First-principles data

Compound	Space group	System	Method	Remark	Result	experiment
tetragonal CsO2	-	+2% equibiaxial strain in (110)	DFT (r2SCAN)	-	N(E) within ~0.2 eV of EF 2.242 states/eV per atom; mean Fermi speed 0.846 10⁵ m/s; directionally averaged bare plasma frequency 1.686 eV; direction-averaged ρλ 14.77 10⁻¹⁶ Ω m²; strain energy 3.564 meV per atom; direction-averaged in-plane stress σip (positive for tension) 1.016 GPa	-
W	-	-1% equibiaxial strain in (001)	PET-OMAD-S (machine-learned potential)	-	mean atomic volume 15.6 Å3/atom	unstrained W (Im-3m): volume 15.85 Å³/atom (diffraction)
wurtzite BAs	-	-	DFT-PBEsol	-	reciprocal of the direction-averaged inverse hole effective mass 0.296 mₑ; Hill shear modulus 129.7 GPa; VRH-averaged elastic modulus E 297.9 GPa; stiffness matrix element C11 332.3 GPa; stiffness matrix element C12 59.17 GPa	BAs (cubic, F-43m): Young's modulus 388 GPa (single crystal); BAs (zinc blende, F-43m): shear modulus 128 GPa (single crystal, from measured elastic constants)
beta-cristobalite SiO2	#122	+1.5% equibiaxial strain in (001)	DFT (r2SCAN)	-	strain energy 0.401 meV per atom; direction-averaged in-plane stress σip (positive for tension) 0.630 GPa	-
cubic perovskite BaSnO3	-	-	PBE+D3(BJ)+SOC	-	mean atomic volume 14.6 Å3/atom	volume 13.87 Å³/atom (diffraction)
cubic LuH2	-	+2.25% (001) biaxial strain, out-of-plane dimension fixed	DFT (r2SCAN)	-	lowest zone-centre optic mode frequency (negative when imaginary) 914.0 cm^-1; phonon-limited in-plane resistivity ρab at room temperature 15.73 uOhm cm; phonon contribution to the c-axis resistivity at room temperature 16.10 uOhm cm; electron-phonon mass enhancement parameter λ 0.358; electronic MFP λe (T = 300 K) 9.131 nm	unstrained LuH2 (cubic fluorite, Fm-3m): resistivity 9.3 μΩ cm (295 K, four-probe resistivity)
NbGa3	#139	+0.75% equibiaxial strain in (001)	DFT-PBE	-	N(E) within ~0.2 eV of EF 0.167 states/eV per atom; mean Fermi speed 3.306 10⁵ m/s; strain energy 1.756 meV per atom; direction-averaged in-plane stress σip (positive for tension) 2.228 GPa	-
rock-salt ZrN	#225	-1.5% equibiaxial strain in (001)	DFT-PBE	-	ρ0λ within the basal plane 6.477 10⁻¹⁶ Ω m²; ρ0λ along c 6.742 10⁻¹⁶ Ω m²; strain energy 11.05 meV per atom; direction-averaged in-plane stress σip (positive for tension) -9.802 GPa	-
L12 TiPd3	-	-	DFT-PBEsol	-	length of lattice vector a 3.867 Å; volumetric mass density 10.54 g cm⁻³; mean nearest-neighbour (NN) spacing 2.735 Å; shortest bond length from Ti to its first coordination sphere 2.735 Å; largest Ti–ligand distance in the first coordination shell 2.735 Å	a = 3.82 Å (diffraction)
ZnO	F-43m	-	GW (G₀W₀@PBE)	-	calculated Eg 1.80 eV	band gap 3.27 eV (zinc blende)
SiGe	#51	-	DFT-PBEsol	-	transverse wave speed cT in a polycrystalline solid 3.777 km s⁻¹; elastic-constant Debye temperature TD 448.9 K	-
cubic ReO3	#221	uniaxial strain ε = -2.25% along [110]	RPBE	doubtful	N(E) within ~0.2 eV of EF 0.235 states/eV per atom	-